First-principles data

r2SCAN+rVV10 predicts that YbHO (F-43m, no. 216) has a volume of 11.3 Å3/atom. PBE predicts that LiEu2IrO6 (P21/c) has a volume of 12.1 Å3/atom. Experiment gives it a volume of 11.73 Å³/atom (diffraction). PBE gives NaRbSiF6 (F-43m, no. 216) a volume of 15.6 Å3/atom. r²SCAN gives Bi2PdMn2 (P6_3mc, no. 186) a volume of 22.9 Å3/atom.